Calculated properties

[PET-OMat-S (machine-learned potential)] RbAu [Pm-3m]: V/N = 37.0 Å^3/atom [expt.: volume 34.41 Å³/atom (293 K, diffraction)]
[DFT-PBEsol] Na [C2/m, #12] (remark: doubtful): V/N = 36.3 Å^3/atom [expt.: Na (Im-3m): volume 37.98 Å³/atom (78 K, diffraction)]